Crystal; Space group; Case; Theory; Remark; Highest optical phonon frequency at Γ [cm⁻¹]; experimental value
PdCu4; No. 87; -; r²SCAN; without LO-TO splitting; 226; -
α-quartz silicon dioxide; No. 154; -; PET-OMAD-S (machine-learned potential); without LO-TO splitting; 1125; highest zone-centre phonon = 1157 cm⁻¹ (1.5 K, infrared reflectivity fit)
Li2MgPbSe4; No. 82; -; PBEsol; without LO-TO splitting; 351; -
CsKS; No. 131; in the unit cell of CsRbS; HSE06; without LO-TO splitting; 167; -
Ag2Sb2O7; No. 12; -; PBEsol; without LO-TO splitting; 784; -
TaV3C4; No. 221; -; PBEsol; without LO-TO splitting; 762; -
gallium vanadate; No. 63; -; r²SCAN; without LO-TO splitting; 971; -
ordered TaTiGe0.5Si0.5; No. 99; under +1.5% shear between [110] and [001]; PET-OMAD-S (machine-learned potential); without LO-TO splitting; 394; -
Cu2ZnGeTe4; I-42m; -; PET-MAD-S 1.6 (machine-learned potential); without LO-TO splitting; 219; -
KNa2P; Pmmn; +0.75% biaxial strain in the (001) plane; PET-OMAD-S (machine-learned potential); without LO-TO splitting; 227; -
Mn3Pb; No. 225; in the unit cell of Mn3Ge; HSE06; "doubtful; without LO-TO splitting"; 207; -
MnGa2S4; I-4; +1.5% biaxial strain in the (001) plane; PBEsol; without LO-TO splitting; 348; -
tin diiodide; No. 166; -; r²SCAN+rVV10; without LO-TO splitting; 139; -
Sc3Sb2Se; No. 71; uniaxial [100] strain of -2.4%; PET-OMAD-S (machine-learned potential); without LO-TO splitting; 252; -
Ti2W; No. 139; +3% (001) biaxial strain, out-of-plane dimension fixed; EAM (force field); without LO-TO splitting; 246; -
HgPbF6; R-3; -; PET-MAD-S 1.6 (machine-learned potential); without LO-TO splitting; 520; -
Mg2SiO4; Cmc21; +2.4% biaxial strain in the (001) plane, other dimensions held; PBEsol; without LO-TO splitting; 854; unstrained Mg2SiO4 (spinel, Fd-3m): highest zone-centre phonon = 837 cm⁻¹ (powder, micro-Raman)
scandium vanadate; No. 63; -; PET-MAD-S 1.6+D3(BJ) (machine-learned potential); without LO-TO splitting; 917; ScVO4 (I41/a): highest zone-centre phonon = 826.1 cm⁻¹ (powder, Raman)
Cs2MgH4; No. 139; uniaxial [100] strain of +1.6%; r²SCAN; without LO-TO splitting; 1055; -
B2 LiPd; -; under biaxial strain of +1% in the (111) plane; PET-MAD-S 1.6 (machine-learned potential); without LO-TO splitting; 387; -
Cs2YSbTe4; No. 10; -; r²SCAN; without LO-TO splitting; 167; -
3R-LaCuO2; -; uniaxial [11-20] strain of +2%; WC; without LO-TO splitting; 642; unstrained LaCuO2 (3-layer polytype, R-3m): highest zone-centre phonon = 652 cm⁻¹ (powder, Raman)
ordered Ga0.25Al0.75P0.75Sb0.25; No. 156; -; MACE-MPA-0 (machine-learned potential); without LO-TO splitting; 438; -
stannite Cu2ZnSiTe4; No. 121; -; PBEsol; without LO-TO splitting; 346; -